How well do first-principles methods describe 3R-ZrCl2 (R3m)?

Lattice constant a
- calculated, r2SCAN+rVV10: 3.389 Å
- calculated, DFT (r2SCAN): 3.405 Å
- calculated, DFT (PBE): 3.413 Å
- calculated, hybrid DFT (HSE06): 3.387 Å
- calculated, DFT (LDA): 3.335 Å
- calculated, PBE+D3(BJ): 3.368 Å
- calculated, vdW-DF3-opt2: 3.378 Å
- calculated, vdW-DF-cx: 3.365 Å
- calculated, vdW-DF2: 3.499 Å
- calculated, DFT (PBEsol): 3.362 Å
- calculated, optB86b-vdW: 3.38 Å
- calculated, MS2: 3.39 Å
- calculated, r2SCAN+D4: 3.397 Å
- calculated, PBE0: 3.386 Å
- expt.: 3.38 Å (3-layer polytype)
- expt.: 3.382 Å (3-layer polytype, single crystal, single-crystal X-ray diffraction)

Volume
- calculated, DFT (r2SCAN): 22.56 Å³/atom
- calculated, SCAN: 22.1 Å³/atom
- calculated, DFT (LDA): 20.2 Å³/atom
- calculated, PBE+D3: 21.15 Å³/atom
- calculated, DFT (PBEsol): 22.45 Å³/atom
- calculated, PBE0: 24.62 Å³/atom
- calculated, vdW-DF-cx: 21.26 Å³/atom
- calculated, hybrid DFT (HSE06): 24.64 Å³/atom
- calculated, optB86b-vdW: 21.31 Å³/atom
- calculated, optB88-vdW: 21.53 Å³/atom
- calculated, MS2: 23.14 Å³/atom
- calculated, DFT (PBE): 25.26 Å³/atom
- calculated, PBE+D3(BJ): 20.9 Å³/atom
- calculated, BEEF-vdW: 22.92 Å³/atom
- expt.: 21.33 Å³/atom (diffraction)

Lattice constant c
- calculated, DFT (r2SCAN): 20.22 Å
- calculated, r2SCAN-L: 20.09 Å
- calculated, HSE06+D3: 18.9 Å
- calculated, DFT (LDA): 18.88 Å
- calculated, hybrid DFT (HSE06): 22.33 Å
- calculated, DFT (PBEsol): 20.64 Å
- calculated, PBE0: 22.31 Å
- calculated, HSEsol: 20.72 Å
- calculated, MS2: 20.93 Å
- calculated, DFT (PBE): 22.53 Å
- calculated, optB88-vdW: 19.41 Å
- calculated, vdW-DF2: 19.88 Å
- calculated, r2SCAN+rVV10: 19.38 Å
- calculated, LAK: 19.69 Å
- expt.: 19.378 Å (3-layer polytype, single crystal, single-crystal X-ray diffraction)
- expt.: 19.38 Å (diffraction)